DFT results

CuScS2 (I-42d) | PET-OMAD-S (machine-learned potential) | cell volume per atom: 20.2 Å3/atom [experiment: CuScS2 (P3m1): volume 18.40 Å³/atom (diffraction)]
cubic perovskite HfSnO3, 3 GPa | DFT-PBE | conduction-band effective mass: 0.25 m0
Ni8Ge3Si (Imm2) | DFT-PBEsol | a: 3.946 Å | b-axis length: 9.983 Å | unit-cell edge length c: 6.844 Å | theoretical density: 8.814 g/cm^3 | average distance from each atom to its closest neighbor: 2.340 Å | shortest Ni–X distance (X in the first shell): 2.249 Å
HgCuAl2O4 (mercury copper aluminum oxide) (P-6m2) | DFT-PBE | formation energy: -1.94 eV per atom
Sn2GeSiO8 (Cmm2) | rigid-ion Morse (force field) | cell volume per atom: 10.4 Å3/atom
SrAl2HfO6 (strontium aluminum hafnium oxide) (P4/mmm), 5 GPa | HSE06@PBE | calculated lowest direct band-gap energy E_dir: 4.691 eV
Ge3Sb4 (P31c) | HSE03 | calculated bandgap energy: 0.00 eV
ZrMoS4 (zirconium molybdenum sulfide) (P-6m2), fixed TiMoS4 cell | DFT-r2SCAN (remark: doubtful) | density of electronic states g(E) within roughly 0.2 eV on either side of the Fermi level: 0.123 states/eV per atom
La2Sc2SnSi (lanthanum scandium tin silicide) (I4mm), biaxially strained by -0.5% in the (001) plane | DFT-PBEsol | density of electronic states g(E) within roughly 0.2 eV on either side of the Fermi level: 1.351 states/eV per atom | elastic strain energy: 0.476 meV atom⁻¹ | mean biaxial stress (tension positive): -0.573 GPa
Co3S4 (cobalt sulfide) (Fd-3m), biaxially strained by +1.5% in the (001) plane | MACE-MPA-0 (machine-learned potential) | elastic strain energy: 4.235 meV atom⁻¹ | mean biaxial stress (tension positive): 3.076 GPa
AlBNSb (P-6m2) | PBE+D3 | formation energy: 0.35 eV per atom
WK2F4Cl2 (P4/mmm) | DFT-PBE | cell volume per atom: 22.1 Å3/atom
MoHfP2 (P-3m1), +1.2% uniaxial strain along [11-20] | DFT-r2SCAN | calculated bandgap energy: 0.00 eV
MoNbSe2S2 (P3m1) | DFT-PBE | D(E_F): 0.499 states/eV per atom
CSiO4 (C2221) | SevenNet-l3i5+D3(BJ) (machine-learned potential) | Hill shear modulus: 58.47 GPa | VRH Young's modulus: 125.3 GPa | maximum phonon frequency at Γ (simulation cell): 1171 cm-1 | VRH Poisson's ratio: 0.071 | longitudinal sound velocity v_l (polycrystalline): 6.755 km s⁻¹ | transverse acoustic velocity v_T in polycrystalline form: 4.589 km s⁻¹
GaN (gallium nitride), biaxially strained by -2% in the (0001) plane | DFT-PBEsol | lowest zone-centre optic mode frequency (negative when imaginary): 132.9 cm-1